Compound  Symmetry  Case  Functional  Remark  Result  experiment
Hf2ZrTiO8  P-42m  neutral point defect Hf_i, 24-site supercell, all Δμ = 0 relative to the elemental phases  DFT (r2SCAN)  doubtful  energy of formation 3.07 eV  -
Cs2TeCl4Br2  I4/mmm  neutral point defect Vac_Cs, 36-site supercell, all Δμ = 0 relative to the elemental phases  PBEsol+D3(BJ)  doubtful: it includes the strain energy of another functional's geometry  energy of formation 5.19 eV  -
epsilon-indium(II) selenide  -  point defect Pt_Se (site 1 of 2), substituted fraction x = 1/16  DD-RSH-CAM  -  calculated widest band gap in the vicinity of the Fermi level 1.538 eV; calculated electronic gap between occupied and empty levels 1.538 eV  undoped InSe (P-6m2): band gap = 1.31 eV (4 K, near-band-edge photoluminescence peak)
TiFeH  Pmma  -  DFT (r2SCAN)  -  ν_VRH 0.298; polycrystalline P-wave velocity 7.160 km s⁻¹; transverse wave speed cT in a polycrystalline solid 3.839 km s⁻¹; Debye temperature derived from elastic moduli 608.3 K  -
(0 0 1) Mg2Au3Ag4 surface  C2/m  8.1 Å slab  DFT (r2SCAN)  -  work function Φ 4.63 eV  -
Ba4As  Pm-3m  -  DFT-PBEsol  -  B0 17 GPa  -
ZnInNO  Pca21  (100) surface, 8.8 Å film  HISS  doubtful: it includes the strain energy of another functional's geometry  surface energy per unit area 1.25 J/m2  -
Ge9Si5  Imm2  point defect P_Ge (site 1 of 9), substituted fraction x = 1/18  hybrid DFT (HSE06)  doubtful: it includes the strain energy of another functional's geometry  energy of substitution 0.67 eV  -